First-principles data

Y3AlN [Pm-3m]; DFT (PBEsol); V/N 21.1 A^3/atom
HfNi6Al [P4/mmm]; DFT (PBEsol); V/N 11.7 A^3/atom
Ta2Si [P-3m1]; r2SCAN+SOC; V/N 17.5 A^3/atom
Tl<sub>2</sub>HSBr [P2<sub>1</sub>/m, monoclinic], uniaxial strain ε = +1% along [100]; DFT (PBEsol); V/N 25.4 A^3/atom
SrAgPd<sub>2</sub>Ga [I-4m2, tetragonal]; hybrid DFT (HSE06); V/N 21.3 A^3/atom
AuBr<sub>3</sub> [P-1, triclinic], at 4.5 GPa; r2SCAN+D3(BJ)-ATM; V/N 25.6 A^3/atom; vs observed: AuBr3 (P21/c) at ambient pressure: volume 30.66 Å³/atom (diffraction)
Ga<sub>2</sub>AlP<sub>2</sub>Sb [I-4m2, tetragonal]; DFT (r2SCAN); V/N 22.9 A^3/atom
rutile SnO2 [P42/mnm], -2.4% biaxial strain in the (100) plane; r2SCAN-L; V/N 12.0 A^3/atom; vs observed: unstrained SnO2 (P42/mnm): volume 11.91 Å³/atom (diffraction)
ScZr<sub>3</sub>N [Pm-3m, cubic]; r2SCAN+rVV10; V/N 18.9 A^3/atom
Na<sub>2</sub>PtI<sub>6</sub> [R-3, rhombohedral]; r2SCAN+D3(BJ); V/N 34.9 A^3/atom
Cs<sub>2</sub>KAsF<sub>6</sub> [Fm-3m, cubic]; hybrid DFT (HSE06); V/N 20.2 A^3/atom
Pt2Ag3Au3 [Fmmm]; HSE12; V/N 16.8 A^3/atom
half-Heusler ZrRhBi, (001) biaxial strain, ε = -2%; DFT (r2SCAN); V/N 21.4 A^3/atom
MgCdPbSiPAs₃ [P1, no. 1]; LAK; V/N 26.9 A^3/atom
ZnPt₂B [#74]; DFT (PBEsol); V/N 13.7 A^3/atom
Al<sub>3</sub>N<sub>2</sub>As [I-4m2, tetragonal]; HISS; V/N 13.4 A^3/atom
RhPtCuAl [Pmmm, orthorhombic]; OFR2; V/N 13.2 A^3/atom
Pb<sub>4</sub>Cd<sub>2</sub>Se<sub>5</sub>Te [P-3m1, trigonal]; BEEF-vdW; V/N 29.5 A^3/atom
CaMg<sub>2</sub>Ni<sub>2</sub> [I4/mmm, tetragonal]; hybrid DFT (HSE06); V/N 19.0 A^3/atom
ordered Zn<sub>0.25</sub>Cd<sub>0.75</sub>S [Pm-3m, cubic]; DFT (r2SCAN); V/N 19.4 A^3/atom
AgCuAl2O4 [P-6m2]; r2SCAN+rVV10; V/N 10.4 A^3/atom
Rb<sub>2</sub>LiLuF<sub>6</sub> [Fm-3m, cubic]; DFT (PBEsol); V/N 15.1 A^3/atom
Lu<sub>2</sub>Ga [I4/mmm, tetragonal]; AM05; V/N 23.0 A^3/atom
ordered Al<sub>1.25</sub>Ga<sub>0.75</sub>O<sub>3</sub> [P1, triclinic]; hybrid DFT (HSE06) (remark: doubtful: the cell isn't fully relaxed); V/N 8.6 A^3/atom